* Zn6WTeN8 (Pm), -2.4% uniaxial strain along [001]: PBEsol computed smallest direct gap 1.413 eV
* PbZnSnSe4 (I-4): r2SCAN computed smallest direct gap 1.446 eV
* GeSiO4 (I-4): vdW-DF-cx computed smallest direct gap 4.873 eV
* rutile SnO2 (P42/mnm): GW (G₀W₀@LDA) computed smallest direct gap 2.698 eV; vs observed: band gap = 3.5 eV (approximate)
* CuAu2TeS3I (Cm): PBE0 computed smallest direct gap 1.911 eV
* anatase (TiO2): GW (G₀W₀@PBE) computed smallest direct gap 3.954 eV; vs observed: smallest direct gap = 3.5 eV (anatase)
* LiScF4 (R-3m), P = 6 GPa: r²SCAN+rVV10 computed smallest direct gap 6.501 eV
* CdI2 (R-3m): r²SCAN+D3(BJ) computed smallest direct gap 2.643 eV; vs observed: CdI2 (P63mc): smallest direct gap = 3.8 eV (at an unstated temperature, by optical reflectivity, on a single crystal)
* K2NaCl3 (I4/mmm), -3% biaxial strain in the (001) plane, other dimensions held: PBE+D3(BJ) computed smallest direct gap 5.222 eV
* SrTiO3 (I4/mcm), same cell size and shape as SrZrO3: HSE06 computed smallest direct gap 2.853 eV; vs observed: unstrained SrTiO3 (perovskite, I4/mcm): band gap = 3.26 eV (single crystal, 3 K, optical absorption)
* In2GaAlN4 (Pm), under biaxial strain of +1% in the (010) plane: PBE0@PBE computed smallest direct gap 2.360 eV
* ordered In0.25Ga0.75P (R3m), +2.4% strain along the [1-100] axis, no transverse cell relaxation: PBE computed smallest direct gap 0.678 eV